Computed values

| Formula | Case | Method | Computed min. direct gap [eV] | experiment |
|---|---|---|---|---|
| 1T-HfSe₂ | +1.6% biaxial strain in the (0001) plane | GW (G0W0 from PBE) | 2.144 | unstrained HfSe2 (1T, P-3m1): smallest direct gap 2.02 eV (reflectivity) |